{"formula": "Ga₂CoSc₃", "sg": "Pnma", "xc": "DFT-r2SCAN", "plasma energy ħω_p [eV]": 1.95, "vF,rms [×10⁵ m/s]": 2.41, "product of resistivity and mean free path [×10⁻¹⁶ Ω m²]": 32.3, "lowest free-carrier plasma energy [eV]": 1.41, "largest principal plasma frequency [eV]": 2.60, "best-axis ρλ [×10⁻¹⁶ Ω m²]": 17.8}
{"formula": "AlGa₄Mg₃", "sg": "Pmma", "xc": "DFT-r2SCAN", "plasma energy ħω_p [eV]": 7.77, "vF,rms [×10⁵ m/s]": 10.9, "product of resistivity and mean free path [×10⁻¹⁶ Ω m²]": 9.44, "lowest free-carrier plasma energy [eV]": 7.43, "largest principal plasma frequency [eV]": 8.18, "best-axis ρλ [×10⁻¹⁶ Ω m²]": 8.80}
{"formula": "AuRh₃La₂", "sg": "R-3m", "xc": "DFT-r2SCAN", "plasma energy ħω_p [eV]": 3.63, "vF,rms [×10⁵ m/s]": 3.88, "product of resistivity and mean free path [×10⁻¹⁶ Ω m²]": 15.1, "lowest free-carrier plasma energy [eV]": 3.59, "largest principal plasma frequency [eV]": 3.64, "best-axis ρλ [×10⁻¹⁶ Ω m²]": 14.7}
{"formula": "GaZnPt", "sg": "Cm", "xc": "DFT-r2SCAN", "plasma energy ħω_p [eV]": 7.24, "vF,rms [×10⁵ m/s]": 9.80, "product of resistivity and mean free path [×10⁻¹⁶ Ω m²]": 9.74, "lowest free-carrier plasma energy [eV]": 6.29, "largest principal plasma frequency [eV]": 7.89, "best-axis ρλ [×10⁻¹⁶ Ω m²]": 8.56}
{"formula": "CuPt₂Mg₃", "sg": "Cmmm", "xc": "DFT-r2SCAN", "plasma energy ħω_p [eV]": 6.93, "vF,rms [×10⁵ m/s]": 9.72, "product of resistivity and mean free path [×10⁻¹⁶ Ω m²]": 10.5, "lowest free-carrier plasma energy [eV]": 6.87, "largest principal plasma frequency [eV]": 7.00, "best-axis ρλ [×10⁻¹⁶ Ω m²]": 10.1}
{"formula": "ZnRh₂Ti₂", "sg": "Immm", "xc": "DFT-r2SCAN", "plasma energy ħω_p [eV]": 4.02, "vF,rms [×10⁵ m/s]": 3.64, "product of resistivity and mean free path [×10⁻¹⁶ Ω m²]": 12.2, "lowest free-carrier plasma energy [eV]": 3.38, "largest principal plasma frequency [eV]": 4.41, "best-axis ρλ [×10⁻¹⁶ Ω m²]": 10.4}
{"formula": "Pd₂CuTe₆", "sg": "P-31m", "xc": "r2SCAN+rVV10", "plasma energy ħω_p [eV]": 5.22, "vF,rms [×10⁵ m/s]": 7.01, "product of resistivity and mean free path [×10⁻¹⁶ Ω m²]": 13.5, "lowest free-carrier plasma energy [eV]": 5.20, "largest principal plasma frequency [eV]": 5.25, "best-axis ρλ [×10⁻¹⁶ Ω m²]": 13.4}
{"formula": "Sn₃Ni₂Y₂", "sg": "Cmcm", "xc": "DFT-r2SCAN", "plasma energy ħω_p [eV]": 2.49, "vF,rms [×10⁵ m/s]": 3.17, "product of resistivity and mean free path [×10⁻¹⁶ Ω m²]": 27.7, "lowest free-carrier plasma energy [eV]": 2.32, "largest principal plasma frequency [eV]": 2.80, "best-axis ρλ [×10⁻¹⁶ Ω m²]": 23.0}
{"formula": "SnPtSc", "sg": "P-62c", "xc": "DFT-r2SCAN", "plasma energy ħω_p [eV]": 1.93, "vF,rms [×10⁵ m/s]": 2.47, "product of resistivity and mean free path [×10⁻¹⁶ Ω m²]": 36.7, "lowest free-carrier plasma energy [eV]": 1.35, "largest principal plasma frequency [eV]": 2.74, "best-axis ρλ [×10⁻¹⁶ Ω m²]": 22.0}
{"formula": "Pd₄YLaSi₄", "sg": "P4/mmm", "xc": "DFT-r2SCAN", "plasma energy ħω_p [eV]": 5.13, "vF,rms [×10⁵ m/s]": 6.34, "product of resistivity and mean free path [×10⁻¹⁶ Ω m²]": 12.3, "lowest free-carrier plasma energy [eV]": 4.51, "largest principal plasma frequency [eV]": 6.19, "best-axis ρλ [×10⁻¹⁶ Ω m²]": 8.94}
{"formula": "CuCo₄", "sg": "I4/m", "xc": "DFT-r2SCAN", "plasma energy ħω_p [eV]": 7.02, "vF,rms [×10⁵ m/s]": 5.07, "product of resistivity and mean free path [×10⁻¹⁶ Ω m²]": 7.16, "lowest free-carrier plasma energy [eV]": 6.90, "largest principal plasma frequency [eV]": 7.25, "best-axis ρλ [×10⁻¹⁶ Ω m²]": 5.69}
{"formula": "Ir", "sg": "P6₃/mmc", "experiment": "Ir (Fm-3m): product of resistivity and mean free path = 3.8 10⁻¹⁶ Ω m² (film, 295 K, by Fuchs' model, Fuchs-Sondheimer fit of resistivity against thickness)", "xc": "DFT-r2SCAN", "plasma energy ħω_p [eV]": 8.92, "vF,rms [×10⁵ m/s]": 6.80, "product of resistivity and mean free path [×10⁻¹⁶ Ω m²]": 4.43, "lowest free-carrier plasma energy [eV]": 8.82, "largest principal plasma frequency [eV]": 8.97, "best-axis ρλ [×10⁻¹⁶ Ω m²]": 4.16}
{"formula": "Pt₉FeTi₂", "sg": "P4/mmm", "xc": "DFT-r2SCAN", "plasma energy ħω_p [eV]": 2.64, "vF,rms [×10⁵ m/s]": 3.24, "product of resistivity and mean free path [×10⁻¹⁶ Ω m²]": 25.6, "lowest free-carrier plasma energy [eV]": 2.48, "largest principal plasma frequency [eV]": 2.71, "best-axis ρλ [×10⁻¹⁶ Ω m²]": 24.5}
{"formula": "Sn₂In", "sg": "C2/m", "xc": "DFT-r2SCAN", "plasma energy ħω_p [eV]": 9.70, "vF,rms [×10⁵ m/s]": 14.0, "product of resistivity and mean free path [×10⁻¹⁶ Ω m²]": 7.59, "lowest free-carrier plasma energy [eV]": 8.99, "largest principal plasma frequency [eV]": 10.39, "best-axis ρλ [×10⁻¹⁶ Ω m²]": 6.57}
{"formula": "Ti3Ir2Pt", "sg": "P4/mmm", "xc": "DFT-r2SCAN", "plasma energy ħω_p [eV]": 4.58, "vF,rms [×10⁵ m/s]": 4.12, "product of resistivity and mean free path [×10⁻¹⁶ Ω m²]": 10.6, "lowest free-carrier plasma energy [eV]": 3.74, "largest principal plasma frequency [eV]": 4.95, "best-axis ρλ [×10⁻¹⁶ Ω m²]": 8.82}
{"formula": "WMoTeSeS2", "sg": "P3m1", "xc": "r2SCAN+rVV10", "plasma energy ħω_p [eV]": 0.48, "vF,rms [×10⁵ m/s]": 1.84, "product of resistivity and mean free path [×10⁻¹⁶ Ω m²]": 427, "lowest free-carrier plasma energy [eV]": 0.00, "largest principal plasma frequency [eV]": 0.59, "best-axis ρλ [×10⁻¹⁶ Ω m²]": 285}
{"formula": "RhNb", "sg": "P4/mmm", "xc": "DFT-r2SCAN", "plasma energy ħω_p [eV]": 7.68, "vF,rms [×10⁵ m/s]": 6.72, "product of resistivity and mean free path [×10⁻¹⁶ Ω m²]": 5.85, "lowest free-carrier plasma energy [eV]": 7.62, "largest principal plasma frequency [eV]": 7.81, "best-axis ρλ [×10⁻¹⁶ Ω m²]": 5.71}
{"formula": "GdScZn4", "sg": "P6/mmm", "xc": "DFT-r2SCAN", "plasma energy ħω_p [eV]": 4.40, "vF,rms [×10⁵ m/s]": 5.10, "product of resistivity and mean free path [×10⁻¹⁶ Ω m²]": 13.9, "lowest free-carrier plasma energy [eV]": 3.93, "largest principal plasma frequency [eV]": 4.61, "best-axis ρλ [×10⁻¹⁶ Ω m²]": 13.3}
{"formula": "FeTaSi", "sg": "P-62m", "xc": "DFT-r2SCAN", "plasma energy ħω_p [eV]": 1.88, "vF,rms [×10⁵ m/s]": 2.08, "product of resistivity and mean free path [×10⁻¹⁶ Ω m²]": 30.7, "lowest free-carrier plasma energy [eV]": 1.41, "largest principal plasma frequency [eV]": 2.59, "best-axis ρλ [×10⁻¹⁶ Ω m²]": 17.0}
{"formula": "TaZr₂ScC₄", "sg": "P2/m", "xc": "DFT-r2SCAN", "plasma energy ħω_p [eV]": 3.34, "vF,rms [×10⁵ m/s]": 6.16, "product of resistivity and mean free path [×10⁻¹⁶ Ω m²]": 28.2, "lowest free-carrier plasma energy [eV]": 3.29, "largest principal plasma frequency [eV]": 3.44, "best-axis ρλ [×10⁻¹⁶ Ω m²]": 25.9}
{"formula": "Al₁₀Ni₂Ca", "sg": "Cmcm", "xc": "DFT-r2SCAN", "plasma energy ħω_p [eV]": 3.78, "vF,rms [×10⁵ m/s]": 4.81, "product of resistivity and mean free path [×10⁻¹⁶ Ω m²]": 18.0, "lowest free-carrier plasma energy [eV]": 2.83, "largest principal plasma frequency [eV]": 4.31, "best-axis ρλ [×10⁻¹⁶ Ω m²]": 14.1}
{"formula": "Ga₃Hf₄Sc₂N₃", "sg": "C2/c", "xc": "DFT-r2SCAN", "plasma energy ħω_p [eV]": 3.32, "vF,rms [×10⁵ m/s]": 5.06, "product of resistivity and mean free path [×10⁻¹⁶ Ω m²]": 24.5, "lowest free-carrier plasma energy [eV]": 1.97, "largest principal plasma frequency [eV]": 3.83, "best-axis ρλ [×10⁻¹⁶ Ω m²]": 19.3}
{"formula": "Y2NiSb4", "sg": "P-4m2", "xc": "r2SCAN+rVV10", "plasma energy ħω_p [eV]": 3.75, "vF,rms [×10⁵ m/s]": 5.66, "product of resistivity and mean free path [×10⁻¹⁶ Ω m²]": 20.7, "lowest free-carrier plasma energy [eV]": 1.65, "largest principal plasma frequency [eV]": 4.44, "best-axis ρλ [×10⁻¹⁶ Ω m²]": 15.0}
{"formula": "CoNiPd4", "sg": "Cmmm", "xc": "DFT-r2SCAN", "plasma energy ħω_p [eV]": 5.68, "vF,rms [×10⁵ m/s]": 4.56, "product of resistivity and mean free path [×10⁻¹⁶ Ω m²]": 9.57, "lowest free-carrier plasma energy [eV]": 5.15, "largest principal plasma frequency [eV]": 6.13, "best-axis ρλ [×10⁻¹⁶ Ω m²]": 7.95}
{"formula": "Be₁₃Ho", "sg": "Fm-3c", "xc": "DFT-r2SCAN", "plasma energy ħω_p [eV]": 4.24, "vF,rms [×10⁵ m/s]": 6.08, "product of resistivity and mean free path [×10⁻¹⁶ Ω m²]": 17.7}
{"formula": "Cu2ZnSi", "sg": "R-3m", "xc": "DFT-r2SCAN", "plasma energy ħω_p [eV]": 6.53, "vF,rms [×10⁵ m/s]": 9.10, "product of resistivity and mean free path [×10⁻¹⁶ Ω m²]": 11.1, "lowest free-carrier plasma energy [eV]": 6.07, "largest principal plasma frequency [eV]": 6.75, "best-axis ρλ [×10⁻¹⁶ Ω m²]": 10.5}
{"formula": "Mg2Ga8Al", "sg": "P4/mmm", "xc": "DFT-r2SCAN", "plasma energy ħω_p [eV]": 8.07, "vF,rms [×10⁵ m/s]": 11.6, "product of resistivity and mean free path [×10⁻¹⁶ Ω m²]": 9.26, "lowest free-carrier plasma energy [eV]": 7.37, "largest principal plasma frequency [eV]": 8.40, "best-axis ρλ [×10⁻¹⁶ Ω m²]": 8.70}
{"formula": "Sn₄Cu₉La", "sg": "I4/mcm", "xc": "DFT-r2SCAN", "plasma energy ħω_p [eV]": 2.69, "vF,rms [×10⁵ m/s]": 4.50, "product of resistivity and mean free path [×10⁻¹⁶ Ω m²]": 33.7, "lowest free-carrier plasma energy [eV]": 2.58, "largest principal plasma frequency [eV]": 2.90, "best-axis ρλ [×10⁻¹⁶ Ω m²]": 29.5}
{"formula": "Cu₃La₂Ca", "sg": "P4/mmm", "xc": "DFT-r2SCAN", "plasma energy ħω_p [eV]": 4.48, "vF,rms [×10⁵ m/s]": 4.93, "product of resistivity and mean free path [×10⁻¹⁶ Ω m²]": 12.5, "lowest free-carrier plasma energy [eV]": 3.58, "largest principal plasma frequency [eV]": 4.87, "best-axis ρλ [×10⁻¹⁶ Ω m²]": 10.9}
{"formula": "Eu₄NaS₅", "sg": "I4/m", "xc": "r2SCAN+rVV10", "plasma energy ħω_p [eV]": 0.84, "vF,rms [×10⁵ m/s]": 0.76, "product of resistivity and mean free path [×10⁻¹⁶ Ω m²]": 58.0, "lowest free-carrier plasma energy [eV]": 0.70, "largest principal plasma frequency [eV]": 1.06, "best-axis ρλ [×10⁻¹⁶ Ω m²]": 37.4}
{"formula": "CoFe₇", "sg": "Im-3m", "xc": "DFT-r2SCAN", "plasma energy ħω_p [eV]": 6.13, "vF,rms [×10⁵ m/s]": 4.65, "product of resistivity and mean free path [×10⁻¹⁶ Ω m²]": 8.59, "current spin polarisation P [%]": 58}
{"formula": "Zn₇IrCa₂", "sg": "P-4m2", "xc": "DFT-r2SCAN", "plasma energy ħω_p [eV]": 5.15, "vF,rms [×10⁵ m/s]": 7.25, "product of resistivity and mean free path [×10⁻¹⁶ Ω m²]": 14.3, "lowest free-carrier plasma energy [eV]": 2.37, "largest principal plasma frequency [eV]": 6.09, "best-axis ρλ [×10⁻¹⁶ Ω m²]": 10.5}